Simulation summary

Formula; Space group; System; Method; Theoretical E_gap [eV]; experiment
Na2TiFCl4; P4/mmm; -; DFT-LDA; 0.00; -
Cr5NiTe8; P2/m; -; PBEsol+DMFT; 0.00; -
PbCO3; No. 59; at p = 2 GPa; HSE06 hybrid DFT; 4.88; PbCO3 (Pnma) at ambient pressure: band gap = 4.4 eV
Pd7GeSi6; No. 123; -; vdW-DF2; 0.00; -
CdMnTe2; No. 8; under biaxial strain of +2% in the (001) plane; r2SCAN meta-GGA; 1.46; unstrained CdMnTe2 (alloy, F-43m): band gap = 2.2 eV (293 K, optical absorption edge)
FeCo3; No. 221; -; HSE06 hybrid DFT; 0.00; -
trigonal BaSi2; No. 164; under uniaxial strain of +1.6% in the [11-20] direction; vdW-DF3-opt1; 0.00; unstrained BaSi2 (Pnma): band gap = 1.24 eV (diffuse reflectance)
Rb2K2CdP2; No. 166; -; r2SCAN meta-GGA; 1.04; -
tetragonal BiOBr; P4/nmm; -3% biaxial strain in the (001) plane; MN15; 5.00; unstrained BiOBr (P4/nmm): band gap = 2.75 eV (indirect)
2H-SrNiO3; -; under biaxial strain of +2.4% in the (11-20) plane, other dimensions fixed; HSE06 hybrid DFT; 3.08; -
Zr6GaN; No. 148; with the lattice vectors of Ti6GaN; HSE06 hybrid DFT; 0.00; -
Ru2PdNiSiGe3; No. 1; P1 atomic arrangement with 17% mixed pairs; HSE12s; 0.00; -